Simulation summary

| formula | symmetry | system | method | remark | result | measured |
|---|---|---|---|---|---|---|
| YWO4 | Cmmm | - | DFT (LDA) | - | mean atomic volume 12.6 Å³ per atom | - |
| BiAsTe | Pnma | - | DFT-PBEsol | - | compression modulus 36 GPa | - |
| barium aluminum zirconium oxide BaAl2ZrO6 | P4/mmm | - | SevenNet-0 (machine-learned potential) | - | formation energy per atom -2.87 eV atom⁻¹ | - |
| Sc2PAlO6 | R3 | - | DFT-PBEsol | - | formation energy per atom -2.87 eV atom⁻¹ | - |
| Ru7Co intermetallic | R-3m | - | DFT-PBEsol | - | lowest zone-center optical phonon frequency (negative if imaginary) -43.02 cm^-1 | - |
| Pb2MgSe3 | Immm | +3% biaxial strain in the (001) plane | DFT (LDA) | - | mean atomic volume 26.2 Å³ per atom | - |
| GaCd2LiSe3S | Cc | - | PET-OMat-S+D3(BJ) (machine-learned potential) | - | formation energy per atom -0.74 eV atom⁻¹ | - |
| C10H8N2S2 | P2_1/c | under 1.5 GPa pressure | r2SCAN+D3(BJ) | doubtful: the cell isn't fully relaxed | mean atomic volume 9.6 Å³ per atom | C10H8N2S2 (P21/c) at ambient pressure: volume 10.94 Å³/atom (153 K, diffraction) |
| CsFe2P2 | I4/mmm | on the lattice of CsFe2As2 | PBEsol+DMFT | - | long-time d-shell moment in the paramagnet (maximum over sites) 0.458 μ_B; instantaneous d-shell moment (maximum over sites) 1.758 μ_B; quasiparticle mass renormalization 1.533 | - |
| cadmium indium selenide CdIn4Se7 | C2/c | cell parameters taken from CdGa4Se7 | DFT-HSE06 | - | theoretical minimum direct band gap 1.433 eV | - |
| Ge7C | Pmm2 | - | PET-OMat-S (machine-learned potential) | - | mean atomic volume 20.4 Å³ per atom | - |
| Al3Ga4P6As | R3m | -0.5% (10-10) biaxial strain | DFT-PBEsol | - | theoretical minimum direct band gap 1.480 eV | - |
| Ti2La2O5Se2 | I4/mmm | - | MACE-MPA-0+D3(BJ) (machine-learned potential) | - | lowest zone-center optical phonon frequency (negative if imaginary) 24.61 cm^-1 | - |
| 3R-MoSe2 | - | -2% [0001] uniaxial strain | HSE06+D3 | - | theoretical band gap 1.35 eV | MoSe2 (R3m): optical gap 1.54 eV (nanostructure, 1 layer, photoluminescence) |
| Pd4Al intermetallic | I4/m | cell parameters taken from Ni4Al | DFT (LDA) | - | N(E) within ~0.2 eV of EF 0.437 states/eV per atom | - |
| Co2Rh2Y4BC | I4/mmm | -1% [001] uniaxial strain | DFT-HSE06 | - | magnetic moment per atom 0.25 μB/atom | - |
| ordered Al0.75Ga0.25O | C2 | -1% (001) biaxial strain | DFT-r2SCAN | - | mean atomic volume 12.5 Å³ per atom | - |
| silver tin bismuth telluride AgSnBi2Te4 | P2/m | under 4 GPa pressure | PET-MAD-S 1.6 (machine-learned potential) | - | mean atomic volume 29.2 Å³ per atom | - |
| W2Au10Zn3Pd | Amm2 | -1.5% biaxial strain in the (001) plane, other dimensions held | DFT-r2SCAN | - | N(E) within ~0.4 eV of EF 0.435 states/eV per atom; direction-averaged in-plane stress σip (positive for tension) -5.663 GPa | - |
| Si2C3 | C2/m | +1% uniaxial strain along [100] | DFT-r2SCAN | - | hole eff. mass (directional harmonic avg.) 0.412 m_0; strain energy 1.135 meV/atom; uniaxial stress (tension positive) 3.700 GPa | - |
| manganese iron silicide MnFe14Si | Cmmm | +0.75% [100] uniaxial strain | SOGGA | - | magnetic moment per atom 1.84 μB/atom | - |
| AgCu2LaBi2 | P-3m1 | - | MACE-MPA-0 (machine-learned potential) | - | stiffness matrix element C11 93.95 GPa; stiffness matrix element C12 52.57 GPa; stiffness matrix element C13 49.54 GPa; stiffness matrix element C33 94.57 GPa; stiffness matrix element C44 -1.85 GPa | - |
| RhNiCuAl intermetallic | Pmmm | - | optPBE-vdW | without LO-TO splitting | highest optical phonon frequency at Γ 338 cm^-1 | - |
| SnPbTeSe | Pmm2 | -1% [100] uniaxial strain | PET-OMAD-S (machine-learned potential) | - | strain energy 0.311 meV/atom; uniaxial stress (tension positive) -0.334 GPa | - |